mBJ predicts that CsSbSe2 (space group P2_1/c) (using the r2SCAN-rVV10 relaxed structure) has a calculated Eg (direct) of 1.94 eV.
r2SCAN predicts that PbO (space group P4/nmm) has a calculated electronic band gap of 1.8 eV. As measured, it has a band gap of 1.92 eV (α-PbO litharge, tetragonal).
r2SCAN, harmonic predicts that EuPd2Si2 (space group I4/mmm) (remark: the same as without the splitting, since it is a metal in r²SCAN) has a highest Γ-point phonon frequency including LO-TO splitting of 361 1/cm.
vdW-DF3-opt2 predicts that skutterudite CeRu4P12 has a net spin moment of 0.0 μB/atom.
BEEF-vdW predicts that Na3Li(SO4)2·6H2O (space group R3c) has a shear modulus (isotropic average) of 14.7 GPa, an isotropic Young's modulus of 37.7 GPa, an isotropic Poisson's ratio of 0.285, a c11 of 49.8 GPa, a c12 of 20.1 GPa and a c13 of 17.2 GPa.
LAK gives Ba2HgS5 (space group Pnma) a V/N of 29 Å3/atom. As measured, Ba2HgS5 (Pnma) has a volume of 27.67 Å³/atom (293 K, diffraction).
LDA gives monoclinic WO2 (space group P21/c) a V/N of 11 Å3/atom. Measurements on it find a volume of 11.09 Å³/atom (diffraction).
B3LYP predicts that graphite (C) (space group P6_3/mmc) (remark: it relaxed far from the starting structure) has a V/N of 16 Å3/atom. When it is measured, the volume is 8.82 Å³/atom (diffraction).
r2SCAN+D4 predicts that ZrB12 (space group Fm-3m) has a unit-cell edge length a of 7.374 angstrom. In the lab, it shows a = 7.408 Å.
r2SCANh gives rock-salt CsH (space group Fm-3m) a ΔHf of -0.3 eV atom⁻¹. When CsH (Fm-3m) is measured, the formation enthalpy is -54.18 kJ/mol (298 K).
r2SCAN gives xenotime-type LuPO4 a cohesion energy of 6.41 eV atom⁻¹.
HSEsol predicts that TiOBr (space group Pmmn) has a calculated electronic band gap of 2.0 eV. Experiment gives it a band gap of 1.65 eV (bulk).
HSE06 predicts that CsHoZnTe3 (space group Cmcm) (using the r2SCAN-rVV10 relaxed structure) (remark: 4f levels left out) has a calculated electronic band gap of 2.0 eV. In experiments on CsHoZnTe3 (Cmcm), the band gap is 2.12 eV (orthorhombic, approximate).
AM05 gives B2 RuAl (space group Pm-3m) a shear modulus (isotropic average) of 117 GPa, an isotropic Young's modulus of 298 GPa, an isotropic Poisson's ratio of 0.276, a c11 of 343 GPa, a c12 of 162 GPa and a c13 of 162 GPa. As measured, it has a shear modulus of 106 GPa (polycrystal, experimental column of Table 8), a Young's modulus of 267 GPa (B2) and a Poisson's ratio of 0.28 (polycrystal, experimental column of Table 8).
r2SCANh gives defect chalcopyrite ZnIn2Te4 a unit-cell edge length a of 6.200 angstrom and a unit-cell parameter c of 12.455 angstrom. Measurements on ZnIn2Te4 (I-4) find a = 6.122, c = 12.24 Å (defect chalcopyrite, 298 K).
r2SCAN+U gives layered LiCoO2 (space group R-3m) a V/N of 8 Å3/atom. Measurements on it find a volume of 8.04 Å³/atom (298 K, diffraction).
r2SCAN+rVV10 gives BiCu3O2(SeO3)2Cl (space group Pmmn) a cohesion energy of 3.94 eV atom⁻¹.
PBEsol predicts that L12 CrPt3 has a net spin moment of 0.7 μB/atom. As measured, CrPt3 (Pm-3m) has a net moment of 0.63 μB/atom (from the magnetisation, on an annealed alloy).
vdW-DF-cx predicts that tetragonal Ru2Ge3 has a unit-cell edge length a of 5.722 angstrom and a unit-cell parameter c of 9.248 angstrom. In experiments on it, a = 5.709 Å (tetragonal Ru2Si3 type, x-ray diffraction).
OFR2 gives pyrite-type RhSe2 (space group Pa-3) a unit-cell edge length a of 6.010 angstrom. Experiment gives it a = 6.002 Å (pyrite, 66.7 at.% Se, X-ray powder diffraction).
rVV10 predicts that B1 PbTe has a c33 of 109 GPa, a c44 of 13.5 GPa and a c66 of 13.5 GPa. Experimentally, PbTe (Fm-3m) has a C44 of 13.22 GPa (single crystal, 300 K).
optB86b-vdW predicts that α-ZrW2O8 has a c33 of 145 GPa, a c44 of 25.0 GPa and a c66 of 25.0 GPa. As measured, ZrW2O8 (P213) has a C44 of 26.2 GPa (alpha, cubic, single crystal, 300 K, pulse-echo ultrasound).
PBEsol predicts that Bi2O2Se (space group I4/mmm) has a ΔHf of -1.0 eV atom⁻¹. As measured, it has a formation enthalpy of -437.7 kJ/mol (298 K, temperature dependence of measured decomposition pressure).
HSE06 predicts that GdFeO3 perovskite (remark: in its own antiferromagnetic order) has a net spin moment of 0.0 μB/atom. In the lab, it shows a saturation moment per atom of 0.0098 μB (orthoferrite, in a saturating field, weak ferromagnetic moment of canted antiferromagnet).